DFT results

rutile tantalum dioxide [P42/mnm, no. 136], +1% biaxial strain in the (001) plane, other dimensions held by PBE => density of states within about 0.2 eV of the Fermi level 0.403 states/eV per atom, energy relative to the unstrained cell 4.060 meV/atom, mean in-plane stress, positive in tension 5.702 GPa
rhombohedral SnGeTe2 [R-3m, no. 166], +2.25% shear strain between [1-100] and [0001] by PBEsol => energy relative to the unstrained cell 2.687 meV/atom, shear stress 1.337 GPa
orthorhombic TiGeSi [Fdd2, no. 43] by LDA (remark: doubtful: it includes the strain energy of another functional's geometry) => energy of formation -0.6 eV/atom
cubic lithia (Li2O) [Pn-3m, no. 224] by PBEsol (remark: doubtful; without LO-TO splitting) => top optical phonon 746 cm-1; vs measured: Li2O (antifluorite, Fm-3m): highest zone-centre phonon = 520 cm⁻¹ (powder, Raman spectroscopy)
rhombohedral LAO, +3% biaxial strain in the (11-20) plane, other dimensions held by LDA => static permittivity 33; vs measured: unstrained LaAlO3 (rhombohedral perovskite, R-3c): static permittivity = 24 (approximate value)
Bi [Pm-3m], at 10 GPa by WC+SOC (remark: doubtful) => density of states within about 0.2 eV of the Fermi level 0.517 states/eV per atom
rhombohedral yttrium scandium gallium nitride YSc2Ga2N5 [R3m, no. 160] by r2SCAN => mean electron mass 0.35 m_e
orthorhombic Mn-Co-Pt-Ni compound MnCoPt3Ni3 [Pmm2, no. 25] by PW91 => density of states within about 0.2 eV of the Fermi level 1.104 states/eV per atom, spin polarisation near the Fermi level -54.21 %, largest spin moment on one atom 3.622 μB